DFT results

compound & symmetry & case & experiment & functional & result \\
\hline
B2 RuAl & Pm-3m & at 5 GPa & RuAl (Pm-3m) at ambient pressure: volume 13.39 Å³/atom (diffraction) & r2SCAN & average volume per atom 13 Å³ per atom \\
Nb2AsP & P-6m2 & - & - & PBEsol & C13 149.9 GPa; C33 384.8 GPa; C44 190.3 GPa; ħω_p (directional average) 2.058 eV; intraband plasma frequency ω$_{p}$ (E ∥ ab) 1.687 eV; Drude plasma energy ħω_p along the c axis 2.648 eV \\